DFT results

[SCAN] CsFe2SiAs in I4mm, spins alternating (001) planes (remark: doubtful: it includes the strain energy of another functional's geometry): total energy with respect to the ferromagnetically initialised solution = 2.47 meV per Fe atom
[MACE-MPA-0+D3(BJ) (machine-learned potential)] ScYO₃ in R3c, no. 161: average volume per atom = 12.9 A^3/atom
[GFN1-xTB (tight binding)] Cu4Cl3Br in P4/mmm: average volume per atom = 16.6 A^3/atom
[PET-OMAD-S+D3(BJ) (machine-learned potential)] Bi₂Te₂S in R-3m, no. 166: average volume per atom = 28.8 A^3/atom [expt.: volume 32.29 Å³/atom (diffraction)]
[PET-OMat-S (machine-learned potential)] YNi₂B₂C in I4/mmm, no. 139, under biaxial strain of +2% in the (001) plane: average volume per atom = 11.0 A^3/atom
[DFT (PBEsol)] HgZn₃S₄ in Pm, no. 6, at 1.5 gigapascals (remark: without LO-TO splitting): highest optical phonon frequency at Γ = 350 cm-1
[hybrid DFT (HSE06)] hexagonal BN, uniaxially strained by +3% along [0001]: calculated Eg (direct) = 4.997 eV [expt.: BN (hexagonal (layered), P63/mmc): smallest direct gap 6.42 eV (film, 300 K, photocurrent excitation spectroscopy)]
[PET-OMAD-S (machine-learned potential)] NbSb2 in C2/m, -3.6% biaxial strain in the (010) plane, other dimensions held: strain energy per atom = 51.17 meV atom⁻¹, mean biaxial stress (tension positive) = -11.38 GPa
[PET-MAD-S 1.6 (machine-learned potential)] Cu3Ni in I4/mmm: average volume per atom = 11.2 A^3/atom
[revPBE] SrCaVO₄ in I4mm, no. 107: magnetization M = 0.12 Bohr magnetons per atom
[Tersoff (force field)] SiGe in P-3m1, no. 164, under biaxial strain of +1.5% in the (0001) plane: average volume per atom = 21.8 A^3/atom
[DFT (PBEsol)] LaScTa₂O₈ in Cm, no. 8, +1.5% axial strain along [001] at fixed cross-section: strain energy per atom = 1.125 meV atom⁻¹, uniaxial stress (+ tensile, − compressive) = 2.198 GPa
[EAM (force field)] FeNi5 in P-3m1, at 2 GPa: average volume per atom = 10.7 A^3/atom
[DFT (PBE)] HfCo2 in Fd-3m (remark: without LO-TO splitting): highest optical phonon frequency at Γ = 316 cm-1
[PET-OMAD-S (machine-learned potential)] InGa₂P₂Bi in P3m1, no. 156: ΔEf = -0.13 eV per atom
[PET-OMat-S (machine-learned potential)] CoAg₃ in Pmm2, no. 25: ΔEf = 0.31 eV per atom
[WC] Nb₃MoN₄ in Pmm2, no. 25: calculated energy gap = 0.00 eV
[r2SCAN+D3(BJ)] Hf₂TiS₆ in C2/m, no. 12: conduction-band effective mass = 0.74 m0
[GFN1-xTB (tight binding)] Ge₅C₃ in P3m1, no. 156: minimum optical phonon frequency ω_min at the Γ point (imaginary modes negative) = 47.12 cm-1
[PBEsol+U] HfSn3O8 in P2/m: harmonic mean of the directional hole effective masses = 1.599 m0
[HSE06@PBE] Tl3AsSe3 in R3m, at 1 GPa: calculated energy gap = 0.96 eV [expt.: Tl3AsSe3 (R3m) at ambient pressure: band gap 1.3 eV]
[DFT (PBE)] CoCu in P3m1, +1% biaxial strain in the (0001) plane: DOS within ~0.2 eV of EF = 0.733 states/eV per atom, spin polarization P close to the Fermi level = -53.70 %, maximum atom-resolved spin moment = 1.698 μ_B, strain energy per atom = 2.229 meV atom⁻¹, mean biaxial stress (tension positive) = 3.571 GPa
[GFN1-xTB (tight binding)] 14H-SiC in P3m1, no. 156, under biaxial strain of -1.5% in the (10-10) plane: calculated energy gap = 2.12 eV [expt.: unstrained SiC (α, P63mc): band gap 2.99 eV (300 K)]
[EAM (force field)] TiWAl4 in Amm2: isotropic shear modulus μ (Hill approximation) = 22.58 GPa, Hill Young's modulus EH = 61.33 GPa, Poisson's ratio νH in the Hill approximation = 0.358, longitudinal wave speed cL in a polycrystal = 4.301 km s⁻¹, speed of sound (shear waves, polycrystal) = 2.024 km s⁻¹, Debye temperature from elastic constants = 263.5 K
[HSE06@PBE] K₂SiF₆ in Fm-3m, no. 225, under biaxial strain of +0.5% in the (111) plane: calculated Eg (direct) = 10.41 eV [expt.: unstrained K2SiF6 (Fm-3m): optical gap 9.6 eV (powder, 7.3 K, exciton peak in synchrotron VUV luminescence excitation spectrum)]
[DFT (PBE)] BiTaO₄ in I4₁/amd, no. 141 (remark: doubtful: it includes the strain energy of another functional's geometry): energy per atom referenced to the Cmmm structure = -21.76 meV atom⁻¹
[DFT (PBEsol)] Cs₂LiAsI₆ in P4/mmm, no. 123: average volume per atom = 38.9 A^3/atom
[r2SCAN+rVV10] SnO in Cmc21: harmonic mean of the directional hole effective masses = 0.826 m0
[DFT (PBE)] CdHgSSe in P3m1, no. 156: isotropic shear modulus μ (Hill approximation) = 14.80 GPa, Hill Young's modulus EH = 40.21 GPa, stiffness matrix element C11 = 68.42 GPa, stiffness matrix element C12 = 40.27 GPa, stiffness matrix element C13 = 32.62 GPa, stiffness matrix element C33 = 78.58 GPa
[PBE+D3] Cs₂O in R-3m, no. 166, +4.5% shear, axes [0001] and [1-100] (remark: doubtful): harmonic mean of the directional hole effective masses = 1.998 m0
[GW (G0W0 from LDA)] rutile-type SiO₂, uniaxially strained by -2.4% along [110]: calculated Eg (direct) = 8.235 eV [expt.: unstrained SiO2 (P42/mnm): optical gap 8.75 eV (single crystal, 290 K, optical absorption threshold)]
[DFT (PBE)] W3Mo in R-3m: average volume per atom = 16.1 A^3/atom